Simulation summary

r²SCAN+D4 predicts that Sb2OSe2 [C2/m] has a volume of 24 Å³/atom. r2SCAN meta-GGA gives CaZn2AlSi [I4mm, tetragonal] a volume of 19 Å³/atom. r2SCAN meta-GGA gives MgPt2Al [P4/mmm, tetragonal] a volume of 15 Å³/atom. r²SCAN+rVV10 predicts that Ca2In2S5 [P-3m1, trigonal] has a volume of 25 Å³/atom. r2SCAN meta-GGA gives Sc2TiN3 [C2/m] a volume of 11 Å³/atom. r²SCAN+rVV10 predicts that LiSn4Se5 [I4/m, tetragonal] has a volume of 25 Å³/atom. HSE06 hybrid DFT predicts that AgZn2O(BO3) [P21/c] has a volume of 14 Å³/atom. Experiment gives Yb2Au3Sn2 (R-3m) a volume of 21.99 Å³/atom (294 K, diffraction). r²SCAN+rVV10 gives Yb2Au3Sn2 [R-3m, rhombohedral] a volume of 22 Å³/atom.